Simulation summary

crystal & symmetry & case & functional & remark & result & experimental value \\
\hline
KLiTe & P4/nmm & -2% biaxial strain parallel to (001) & SevenNet-l3i5 (machine-learned potential) & without LO-TO splitting & highest Γ-point phonon frequency 291 cm-1 & - \\
PdPb$_{2}$ & I4/mcm & +0.5% biaxial strain parallel to (001) & PBE & - & V/N 25 A^3/atom & unstrained PdPb2 (I4/mcm): volume 22.95 Å³/atom (diffraction) \\
NbV2Ge2 & P4/mbm & - & PBE & - & E$_{form}$ -0.3 eV per atom & - \\
HfPtS2Te2 & - & sheet, +1% uniaxial strain in its plane, at right angles to a shortest lattice vector & PBEsol & - & lattice parameter a 3.731 angstrom; b 6.184 angstrom; average nearest-neighbor distance ⟨d$_{NN}$⟩ 2.516 angstrom; z$_{max}$ − z$_{min}$ of the atomic positions 3.304 angstrom; distance from tellurium to the furthest atom in its first coordination sphere 2.872 angstrom; in-plane transverse strain -0.082 % & - \\
ordered CuCl$_{0.5}$Br$_{0.5}$ & Amm2 & - & GFN1-xTB (tight binding) & doubtful: it relaxed to a cell whose proportions differ from the given one's by over 8% & Hill shear modulus 9.34 GPa; E$_{VRH}$ 26.78 GPa; Poisson's ratio (Hill) 0.433; isotropic aggregate V$_{P}$ 3.854 km s⁻¹; v$_{t}$ (polycrystal) 1.326 km s⁻¹ & - \\
Na$_{2}$SeO & P31m & - & SevenNet-0 (machine-learned potential) & - & lowest optical-branch frequency at the BZ center (negative for an imaginary mode) 37.57 cm-1 & - \\
WMoGeSi$_{3}$ & Pm & - & PBEsol & - & E$_{form}$ -0.4 eV per atom & - \\
Cr$_{2}$As & P4/nmm & -1% biaxial strain parallel to (001) & PBE & - & density of states within about 0.4 eV of the Fermi energy 0.869 states/eV per atom; maximum spin magnetic moment on a single atom 1.235 Bohr magnetons & unstrained Cr2As (Cu2Sb type, P4/nmm): ordered moment 1.34 μB (for Cr, M(II) site) \\
Co2Si & I4/mmm & - & r2SCAN & - & magnetization M 0.6 Bohr magnetons per atom & - \\
ordered Zn$_{0.25}$Cd$_{0.75}$Te & P-43m & - & LDA & - & V/N 32 A^3/atom & - \\
MgCdZn$_{2}$O$_{4}$ & Amm2 & +2.4% (001) biaxial strain, out-of-plane dimension fixed & PBE & - & electron effective mass m* 0.17 m0 & - \\
CaHfAu$_{2}$Sn$_{4}$ & P4/mmm & - & PET-OMAD-S (machine-learned potential) & - & elastic modulus C$_{44}$ 28.06 GPa & - \\
InAlSeTe & P3m1 & +1.6% biaxial strain in the (0001) plane & rev-vdW-DF2 & - & electron effective mass m* 0.11 m0 & - \\
Ca$_{3}$SSe$_{2}$ & P-6m2 & - & PBE & - & V/N 26 A^3/atom & - \\
ScGaSi$_{2}$O$_{7}$ & C2 & - & PBE & - & electron effective mass m* 0.61 m0 & - \\
W$_{3}$CrN$_{4}$ & C2/m & pressure: 10 GPa & SevenNet-l3i5 (machine-learned potential) & - & V/N 9 A^3/atom & - \\
tetrataenite (NiFe) & - & - & PBE & - & lowest optical-branch frequency at the BZ center (negative for an imaginary mode) 204.1 cm-1 & - \\
24R-SiC & - & uniaxial strain ∥ [0001]: -0.75% & LDA & - & ΔE vs. the undeformed cell 1.012 meV atom⁻¹; tension-positive uniaxial stress -4.175 GPa & - \\
La2RuAlO6 & P4/mmm & - & r2SCAN & - & magnetization M 0.1 Bohr magnetons per atom & - \\
InGaAlN3 & P3m1 & +0.75% biaxial strain in the (11-20) plane & PBE & - & ε(0) 52 & - \\
Ga$_{5}$AlAs$_{6}$ & R3 & +2.4% biaxial strain parallel to (0001) & PBE & - & V/N 25 A^3/atom & - \\
Fe$_{6}$Cd$_{2}$CN & P4/mmm & - & SevenNet-0 (machine-learned potential) & - & bulk elastic modulus 185 GPa & - \\
RuPdSi2 & P21 & - & PET-OMat-S (machine-learned potential) & without LO-TO splitting & highest Γ-point phonon frequency 376 cm-1 & - \\
wurtzite CdSe & P6$_{3}$mc & - & PBE+D3(BJ) & - & calculated electronic band gap 0.6 eV & band gap 1.8 eV (295 K) \\
ZrGe$_{2}$SiO$_{8}$ & C2 & -3% biaxial strain parallel to (001) & PBE & - & V/N 17 A^3/atom & - \\
HfZrTi$_{2}$O$_{8}$ & C222 & - & SevenNet-0+D3(BJ) (machine-learned potential) & - & V/N 13 A^3/atom & - \\
ZrSi$_{4}$C$_{5}$ & I-4 & - & PET-MAD-S 1.6 (machine-learned potential) & - & E$_{form}$ -0.2 eV per atom & - \\
Cd$_{6}$GaBi & R-3m & - & r2SCAN & doubtful: it includes the strain energy of another functional's geometry & E$_{form}$ 0.1 eV per atom & - \\
MgTe & F-43m & - & PBEsol & - & average ε$_{∞}$ 5.583 & - \\
CoNiSi$_{2}$ & Pmc2$_{1}$ & -1.6% biaxial strain parallel to (001) & PBEsol & - & density of states within about 0.2 eV of the Fermi energy 0.346 states/eV per atom; ΔE vs. the undeformed cell 5.286 meV atom⁻¹; half-trace of the in-plane stress tensor (compression negative) -4.400 GPa & - \\
Mg5CdO6 & C2/m & -0.75% biaxial strain in the (001) plane & PET-MAD-S 1.6 (machine-learned potential) & - & V/N 10 A^3/atom & - \\
AlInMnNi & P4/mmm & +1% biaxial strain parallel to (001) & PBEsol & - & density of states within about 0.2 eV of the Fermi energy 0.558 states/eV per atom; spin polarization around the Fermi energy -2.27 %; maximum spin magnetic moment on a single atom 2.474 Bohr magnetons; ΔE vs. the undeformed cell 1.024 meV atom⁻¹; half-trace of the in-plane stress tensor (compression negative) 1.316 GPa & - \\